{"compound": "GaSiTe", "space_group": "#166", "method": "HSE06 with spin-orbit coupling where it matters, averaged at 300 K, over all directions", "direction-averaged hole mass from HSE06 [mₑ]": 0.27}
{"compound": "Ag2CdGeS4", "space_group": "I-42m", "method": "HSE06 hybrid DFT", "enthalpy of formation [eV/atom]": -0.4}
{"compound": "ordered CdSe₀.₅S₀.₅", "space_group": "#156", "method": "HSEsol", "high-frequency dielectric constant": 5.67, "frequency of the lowest Γ-point optical mode [cm⁻¹]": 40, "maximum phonon frequency ω_max at Γ (with NAC) [cm⁻¹]": 298}
{"compound": "YNi2Ga2", "space_group": "P4/nmm", "method": "r²SCAN+rVV10", "bulk modulus [GPa]": 125}
{"compound": "Bi₄Na₂O₇", "space_group": "#15", "system": "(10-1) facet", "method": "r²SCAN+rVV10", "specific surface energy [J m-2]": 0.4}
{"compound": "HfZnN₂", "space_group": "#156", "system": "(10-11) facet", "method": "r2SCAN meta-GGA", "specific surface energy [J m-2]": 1.5}
{"compound": "V₂NaO₄", "space_group": "#59", "method": "r²SCAN+U with the gap of HSE06, with independent particles", "extinction coefficient κ of the film at a wavelength of 248 nm": 0.31, "n_film(248 nm)": 2.48}
{"compound": "Pt₂Tm₅Te₂", "space_group": "#64", "method": "r2SCAN meta-GGA", "Λ at κ_cum/κ_L = 0.5 (r2SCAN phonon BTE, 300 K) [nm]": 12.6, "four-phonon contribution to the total scattering rate of heat-carrying phonons at 300 K (BTE, r2SCAN) [%]": 6.5}
{"compound": "Gd₆TeO₁₂", "space_group": "#148", "method": "r2SCAN meta-GGA", "frequency of the lowest Γ-point optical mode [cm⁻¹]": 89}
{"compound": "MoMg₃O₆", "space_group": "#148", "method": "r2SCAN meta-GGA", "remark": "without LO-TO splitting", "ω_max(Γ) [cm⁻¹]": 829}
{"compound": "ordered Ge₀.₁₈₇₅Si₀.₈₁₂₅", "space_group": "#1", "system": "(01-1) facet", "method": "r2SCAN meta-GGA", "specific surface energy [J m-2]": 1.4}
{"compound": "Heusler ScPd2Al", "space_group": "Fm-3m", "method": "r2SCAN meta-GGA", "enthalpy of formation [eV/atom]": -1.0}
{"compound": "Hf2FeSi2", "space_group": "C2/m", "method": "r2SCAN meta-GGA", "mass per unit volume [g/cm^3]": 9.95, "formation energy ΔE_cp relative to the most competing phases [meV per atom]": 8, "cohesive energy E_c [eV/atom]": 6.09, "DOS at E_F [per eV per atom]": 0.45}
{"compound": "zinc-blende CdS", "system": "(211) facet", "method": "r²SCAN+rVV10", "specific surface energy [J m-2]": 0.8}
{"compound": "Au₃Cs₃P₂", "space_group": "#166", "method": "full matrix elements in PBEsol, on HSE06's bands", "μ_h from full matrix elements [cm²/Vs]": 8}
{"compound": "Ga₂LiAsSe₂", "space_group": "#119", "system": "carriers: holes, per-atom: 0.1", "method": "r2SCAN meta-GGA", "r2SCAN superconducting transition temperature at a doping of 0.1 holes per atom [K]": 0.3, "r2SCAN superconducting transition temperature from anisotropic theory with 0.1 holes per atom [K]": 0.3, "λ (r2SCAN, 0.1 holes/atom)": 0.39, "r2SCAN logarithmically averaged phonon energy ħω_log at a doping of 0.1 holes per atom [meV]": 9.3}
{"compound": "cristobalite-type BAsO4", "space_group": "I-4", "method": "r²SCAN, at 300 K with vibrations", "phonon-corrected volume V at 300 K from the r2SCAN meta-GGA [Å³ per atom]": 11.57, "experimental value": "volume = 11.26 Å³/atom (diffraction)"}
{"compound": "Y₄N₃", "space_group": "#166", "method": "phonons alone in PBEsol, at 300 K", "electron mean free path λ (300 K) [nm]": 13.5}
{"compound": "Ni₂Hf₃Si₃", "space_group": "#63", "method": "r²SCAN, at 300 K with vibrations", "phonon-corrected volume V at 300 K from the r2SCAN meta-GGA [Å³ per atom]": 15.19, "experimental value": "volume = 15.35 Å³/atom (diffraction)"}
{"compound": "Ag₃AsS₄", "space_group": "#31", "method": "HSE06 hybrid DFT", "calculated E_gap [eV]": 1.7}
{"compound": "trirutile VTa₂O₆", "method": "r2SCAN meta-GGA", "mass per unit volume [g/cm^3]": 8.15, "formation energy ΔE_cp relative to the most competing phases [meV per atom]": -46, "cohesive energy E_c [eV/atom]": 7.15}
{"compound": "MoTeS", "space_group": "#164", "method": "r²SCAN+D4", "lattice contribution to the thermal conductivity along a at 300 K (Boltzmann transport, r2SCAN functional) [W m-1 K-1]": 43.10, "κ_L along b at 300 K (r2SCAN, phonon BTE) [W m-1 K-1]": 43.10, "lattice thermal conductivity κ_L in the c direction at 300 K from the phonon BTE with the r2SCAN functional [W m-1 K-1]": 1.47, "four-phonon contribution to the total scattering rate of heat-carrying phonons at 300 K (BTE, r2SCAN) [%]": 2.0, "Λ at κ_cum/κ_L = 0.5 (r2SCAN phonon BTE, 300 K) [nm]": 126.4, "isotope-pure κ_ph at T = 300 K, averaged over directions (BTE, r2SCAN) [W m-1 K-1]": 32.38}
{"compound": "Pt₂Sc", "space_group": "#227", "method": "r2SCAN meta-GGA", "mass per unit volume [g/cm^3]": 13.87, "formation energy ΔE_cp relative to the most competing phases [meV per atom]": 206, "cohesive energy E_c [eV/atom]": 6.14, "DOS at E_F [per eV per atom]": 0.82}
{"compound": "Sb₂AsTe", "space_group": "#166", "method": "r²SCAN+rVV10, with independent particles", "extinction coefficient κ of the film at a wavelength of 248 nm": 1.68, "n_film(248 nm)": 0.44}
{"compound": "Ca₃BN₃", "space_group": "#123", "method": "r2SCAN meta-GGA", "lattice contribution to the thermal conductivity along a at 300 K (Boltzmann transport, r2SCAN functional) [W m-1 K-1]": 13.23, "κ_L along b at 300 K (r2SCAN, phonon BTE) [W m-1 K-1]": 13.23, "lattice thermal conductivity κ_L in the c direction at 300 K from the phonon BTE with the r2SCAN functional [W m-1 K-1]": 5.15, "Λ at κ_cum/κ_L = 0.5 (r2SCAN phonon BTE, 300 K) [nm]": 19.2, "isotope-pure κ_ph at T = 300 K, averaged over directions (BTE, r2SCAN) [W m-1 K-1]": 10.78, "four-phonon contribution to the total scattering rate of heat-carrying phonons at 300 K (BTE, r2SCAN) [%]": 17.6}
{"compound": "Al₃NdCaO₇", "space_group": "#35", "method": "r2SCAN meta-GGA", "enthalpy of formation [eV/atom]": -3.4}
{"compound": "In₂Rb₂As₂O", "space_group": "#12", "system": "element: In", "method": "PBEsol, harmonic", "minimum PBEsol ω_opt at Γ (< 0 if imaginary) [cm⁻¹]": 57, "PBEsol maximum zone-center phonon frequency without the nonanalytic term [cm⁻¹]": 563, "PBEsol-calculated frequency of the lowest-lying cell-doubling phonon (negative for an unstable mode) [cm⁻¹]": 27, "PBEsol frequency of the most unstable phonon mode (negative, or 0 if no mode is unstable) [cm⁻¹]": 0, "maximum lattice vibrational frequency at the PBEsol level [cm⁻¹]": 631, "PBEsol mean phonon frequency ⟨ω⟩ [cm⁻¹]": 135}
{"compound": "Nb₂HfC₂", "space_group": "#71", "method": "Meep, on r²SCAN", "wire-grid polarizer extinction ratio at 248 nm [dB]": 34.7, "wire-grid polarizer transmittance at 248 nm [%]": 45}
{"compound": "Pr2Ga", "space_group": "Pnma", "method": "r²SCAN, for the best-conducting or the mean polarisation", "remark": "above a zero of ε1 at 0.67 eV that is too damped to count", "lowest plasmon energy ħω_p (highest-conductivity or averaged polarization) [eV]": 12.48}
{"compound": "Be₂ZnTe₃", "space_group": "#9", "method": "HSEsol, of the electrons alone, at long wavelengths", "birefringence Δn": 0.018, "real part of the refractive index": 2.667}
{"compound": "La₂Ba₂O₅", "space_group": "#64", "method": "HSE06 hybrid DFT", "cell volume per atom [Å³ per atom]": 17}
{"compound": "Ga₂Ni₂₁B₆", "space_group": "#225", "method": "r2SCAN meta-GGA", "remark": "the magnetic order is undecided", "maximum local magnetic moment [μ_B]": 0.70, "saturation magnetisation μ_0M_s [T]": 0.08, "absolute DOS spin polarization at E_F [%]": 34, "min(E_non-FM) − E_FM [meV per magnetic atom]": 16}